crystal	space group	case	expt.	functional	average volume per atom [A^3/atom]
CaAl2Si2	No. 164	no spin	CaAl2Si2 (P-3m1): volume = 21.11 Å³/atom (diffraction)	r²SCAN	21.1
Ba2PbHfO6	No. 127	-	-	HSE	15.0
PbZnF6	R-3	-	volume = 13.86 Å³/atom (diffraction)	r²SCAN+U	13.8
Mn7TaO12	Im-3	-	-	r²SCAN	10.0